Calculated properties

r2SCAN gives AlMnNb$_{6}$ (space group Pm$\bar{3}$, No. 200) a unit-cell edge length a of 5.120 Å. HSE06 predicts that a (001)-oriented Cu$_{4}$Au$_{4}$Ge surface (space group I4/mmm, No. 139) (d$_{slab}$ = 5.7 Å) has a calculated E$_{g}$ of 0.00 eV. HSE06 gives phosphorus on the selenium site (PSe) (site 4 of 4) in a sheet of TaZr$_{3}$Se$_{8}$ (doped with 6.25% phosphorus) (remark: doubtful) a work function φ of 5.04 eV. HSE06 gives SrP$_{3}$ (space group C2/m, No. 12) (remark: doubtful: it includes the strain energy of another functional's geometry) a ΔE$_{f}$ of -0.72 eV atom⁻¹. HSE06 predicts that silicon on the gallium site (SiGa) (8-fold site) in Ga$_{3}$RhCa (space group I4mm, No. 107) (1-in-15 replacement) has a substitutional energy of -0.07 eV. HISS predicts that Hg substituting for Ga in Ti6Ga2N (space group P4/mmm) (1 in 8) has a near-Fermi-level density of states (DOS, window half-width ≈ 0.4 eV) of 0.589 states/eV per atom. HSE06 predicts that a (110)-oriented BiInPt$_{2}$Ti$_{2}$ surface (space group I$\bar{4}$2d, No. 122) (d$_{slab}$ = 4.4 Å) has a calculated min. direct gap of 0.327 eV. TASK predicts that Ti$_{2}$LaBaO$_{6}$ (space group P4/mmm, No. 123) has a near-Fermi-level density of states (DOS, window half-width ≈ 0.4 eV) of 0.279 states/eV per atom. r2SCAN gives a (100)-oriented Ru$_{2}$ScKO$_{6}$ surface (space group Imm2, No. 44) (d$_{slab}$ = 5.6 Å) a net spin moment of 0.40 μB/atom. MACE-MPA-0 (machine-learned potential) gives La2Rh3Ge (space group P63/mmc) a ΔE$_{f}$ of -0.82 eV atom⁻¹. HSE06 predicts that VAg$_{2}$LiS$_{3}$Se (space group Cm, No. 8) has a photon energy at which the absorption coefficient reaches 10 μm⁻¹ of 2.676 eV, a spectral reflectance at 589 nm of 19.75 %, a real part of the complex refractive index at 589 nm of 2.595, an absorption index k at 589 nm of 0.104, a real part of the complex refractive index at 193 nm of 1.572 and an absorption index k at 193 nm of 0.738. BEEF-vdW gives TiAgIn (space group C2/m) a net spin moment of 0.22 μB/atom. vdW-DF2 gives W4TeS7 (space group Pm) a near-Fermi-level density of states (DOS, window half-width ≈ 0.4 eV) of 0.259 states/eV per atom. HSEsol predicts that the (001) surface of Na4SnSe4 (space group P-421c) (10.9 Å film) has a calculated min. direct gap of 2.556 eV. PBEsol gives the (001) surface of V8Mo4Cr (space group C2/m) (9.1 Å film) a work function φ of 3.97 eV. HSE06 gives a (010)-oriented Al$_{5}$Rh$_{6}$Hf surface (space group Cmmm, No. 65) (d$_{slab}$ = 18.9 Å) a near-Fermi-level density of states (DOS, window half-width ≈ 0.2 eV) of 0.329 states/eV per atom. PBEsol gives CeCoSb2 (space group P4/nmm) a net spin moment of 0.20 μB/atom. r2SCAN predicts that Mo substituting for Nb in NbGe2 (space group P3212) (1 in 9) has a substitutional energy of 0.86 eV. PBEsol+D3(BJ) predicts that neutral antisite aluminum on the indium sublattice (AlIn) in ordered In$_{0.5}$Al$_{0.5}$P$_{0.75}$As$_{0.25}$ (space group Fmm2, No. 42) (vs. pure elements, 32 atoms/cell) (remark: doubtful: it includes the strain energy of another functional's geometry) has an energy of formation of -0.49 eV. r2SCAN predicts that a (001)-oriented In$_{5}$AuPd$_{6}$ surface (space group Immm, No. 71) (d$_{slab}$ = 6.8 Å) has a near-Fermi-level density of states (DOS, window half-width ≈ 0.2 eV) of 0.325 states/eV per atom. PBEsol predicts that a (100)-oriented Y$_{2}$La$_{2}$Ge$_{2}$O surface (space group I4/mmm, No. 139) (d$_{slab}$ = 4.5 Å) has a near-Fermi-level density of states (DOS, window half-width ≈ 0.2 eV) of 1.018 states/eV per atom. PBEsol gives a (010)-oriented AgScTe$_{2}$O$_{8}$ surface (space group Cmmm, No. 65) (d$_{slab}$ = 7.1 Å) a surface energy of 0.24 J m⁻². HSE06 gives a (11$\bar{2}$0)-oriented Ga$_{4}$NP$_{2}$Sb surface (space group P3m1, No. 156) (d$_{slab}$ = 5.7 Å) a calculated min. direct gap of 1.346 eV. PBEsol gives ReKCl$_{6}$ (space group Fm$\bar{3}$m, No. 225) a ΔE$_{f}$ of -0.96 eV atom⁻¹. PET-OMat-S (machine-learned potential) gives ordered Hf$_{0.25}$Zr$_{0.5}$Ti$_{0.25}$N (space group P4mm, No. 99) a lowest zone-center optical phonon frequency (negative if imaginary) of 113.4 cm^-1. HSE06 predicts that a neutral aluminum-site vacancy (VAl) (4-fold site) in Al$_{2}$MgBaSi (space group Imm2, No. 44) (vs. pure elements, 25 atoms/cell) (remark: doubtful: it includes the strain energy of another functional's geometry) has an energy of formation of 1.26 eV. HSE06 gives sodium on the calcium site (NaCa) in a sheet of TlCaBr$_{3}$ (1-in-6 replacement) a calculated widest DOS gap near the Fermi level E$_{F}$ of 3.263 eV, a calculated HOMO-LUMO gap of 0.918 eV, a M$_{tot}$ per cell of 1 μ_B and a maximum site-projected spin moment of 0.277 μ_B. SevenNet-0 (machine-learned potential) gives Sc$_{2}$SiGeO$_{7}$ (space group P2$_{1}$, No. 4) a volume of 12.2 Å3/atom. PBEsol predicts that a (10$\bar{1}$0)-oriented Ni$_{2}$Si surface (space group P$\bar{6}$2m, No. 189) (d$_{slab}$ = 11.1 Å) has a calculated E$_{g}$ of 0.00 eV. In experiments on bulk Ni2Si (Pnma), the band gap is 0 eV (metallic, no gap). r2SCAN+D3(BJ) predicts that a (110)-oriented tetragonal GeP surface (d$_{slab}$ = 10.0 Å) has a calculated E$_{g}$ of 0.00 eV. Experiment gives bulk GeP (C2/m) a band gap of 0.9 eV. PBEsol predicts that ZnAgHf (space group P$\bar{6}$2m, No. 189) has a lowest zone-center optical phonon frequency (negative if imaginary) of 60.73 cm^-1. r2SCAN predicts that iron on the molybdenum site (FeMo) (site 2 of 4) in ordered W$_{0.375}$Mo$_{0.625}$ (space group P4mm, No. 99) (1-in-20 replacement) has a unit-cell edge length a of 4.457 Å, a unit-cell edge length c of 6.305 Å, a mean dopant–neighbour distance over the 8 closest atoms of 2.726 Å and a change in average atomic volume of -0.611 %.